Calculated properties

1. LuCo2Ge2 (I4/mmm), under uniaxial strain of -3% in the [001] direction: MACE-MPA-0 (machine-learned potential) volume per atom 15.4 Å^3/atom
2. Mg2Hg2SSeTe2 (Cmm2): DFT (PBEsol) directional harmonic mean hole mass ⟨1/mh*⟩⁻¹ 0.163 m0, polycrystalline shear modulus in the Voigt-Reuss-Hill approximation 13.37 GPa, modulus of elasticity (Hill average) 36.40 GPa, Poisson's ratio νH in the Hill approximation 0.362, longitudinal sound speed in the polycrystalline material 3.277 km s⁻¹
3. HgBiP (R3m): DFT (PBEsol) bulk elastic modulus 27 GPa
4. SrCuSi3 (I4mm): DFT (r2SCAN) formation energy from the elements -0.28 eV per atom
5. wurtzite CdS (P63mc): DD-RSH-CAM computed Eg 2.77 eV; vs measured: band gap = 2.45 eV (298 K)
6. MgCd3SeS3 (R3m): hybrid DFT (HSE06) computed Eg 2.42 eV
7. Mg2YSi2 (P4/mmm), under biaxial strain of -0.8% in the (001) plane: HSEsol density of states N(E) averaged over approximately EF ± 0.2 eV 0.254 states/eV per atom, total energy per atom referenced to zero strain 1.580 meV/atom, mean in-plane normal stress in the tension-positive convention -1.524 GPa
8. Mg2Zn2S3Te (Amm2): hybrid DFT (HSE06) (remark: without LO-TO splitting) highest-frequency Γ mode without LO–TO splitting 381 1/cm
9. MgZn3SeS2Te (Amm2): PET-MAD-S 1.6 (machine-learned potential) bulk elastic modulus 59 GPa
10. CdB2ZrS3O3 (P1): DFT (PBEsol) computed smallest direct gap 2.524 eV
11. Al4NPAs2 (I-4): PET-OMAD-S+D3(BJ) (machine-learned potential) volume per atom 17.8 Å^3/atom
12. Sb4SeTe5 (R-3m): r2SCAN+rVV10 volume per atom 31.9 Å^3/atom
13. PdPtH6 (R-3), under biaxial strain of -1.6% in the (10-10) plane: TM volume per atom 7.7 Å^3/atom
14. KTlH2F4 (I422): DFT (LDA) computed smallest direct gap 4.931 eV
15. CuZnSn2O6 (R3): DFT (r2SCAN) (remark: doubtful: the run may have ended in a false, metastable or unconverged electronic or spin state) lowest zone-center optical phonon frequency (negative if imaginary) -1482 1/cm
16. NaAgC2 (P4/mmm): vdW-DF2 volume per atom 19.6 Å^3/atom
17. fluorite-type PtSn2 (Fm-3m), +2.4% biaxial strain in the (110) plane, other dimensions held: PET-OMAD-S (machine-learned potential) total energy per atom referenced to zero strain 13.92 meV/atom, mean in-plane normal stress in the tension-positive convention 4.024 GPa
18. Na3AlP2 (Ibam): PET-OMAD-S (machine-learned potential) lowest zone-center optical phonon frequency (negative if imaginary) 57.13 1/cm
19. In3Ga2B2Bi7 (R3m): DFT (r2SCAN) formation energy from the elements 0.34 eV per atom
20. SbTeO (I4/mmm): DFT (PBEsol) density of states N(E) averaged over approximately EF ± 0.2 eV 0.196 states/eV per atom
21. SrCo3AlGa (P63/mmc): SevenNet-0 (machine-learned potential) aggregate shear-wave velocity VS 2.932 km s⁻¹, elastic Debye temperature θD 386.5 K
22. NbTaWMo (Pmmm): PET-MAD-S 1.6 (machine-learned potential) bulk elastic modulus 161 GPa
23. Ga3B2As5 (I-4m2): DFT (PBEsol) volume per atom 18.7 Å^3/atom
24. YIn2AlN4 (Pm): hybrid DFT (HSE06) lowest zone-center optical phonon frequency (negative if imaginary) 93.56 1/cm
25. AuCNS (R3m): DFT (PBEsol) lowest zone-center optical phonon frequency (negative if imaginary) -67.59 1/cm, one-third of the trace of the high-frequency dielectric tensor 5.410, mean long-wavelength refractive index 2.326
26. rock-salt ScSb: PET-OMAD-S (machine-learned potential) volume per atom 24.4 Å^3/atom; vs measured: volume = 24.87 Å³/atom (diffraction)
27. Al2P (P-3m1): DFT (LDA) formation energy from the elements 0.06 eV per atom
28. CsPbO6I (P312): revPBE0 computed smallest direct gap 3.929 eV
29. In4P2AsSb (P3m1), -3% biaxial strain in the (0001) plane, other dimensions held: r2SCANh+SOC computed Eg 0.29 eV
30. Ba2ZrTiN4 (P4mm), +2.4% biaxial strain in the (001) plane, other dimensions held: hybrid DFT (HSE06) lowest zone-center optical phonon frequency (negative if imaginary) 71.33 1/cm
31. Ti3PtSe8 (P-3m1): rVV10 formation energy from the elements -0.89 eV per atom
32. Th2NAsO (P3m1), under biaxial strain of +0.5% in the (0001) plane: PET-MAD-S 1.6 (machine-learned potential) volume per atom 19.9 Å^3/atom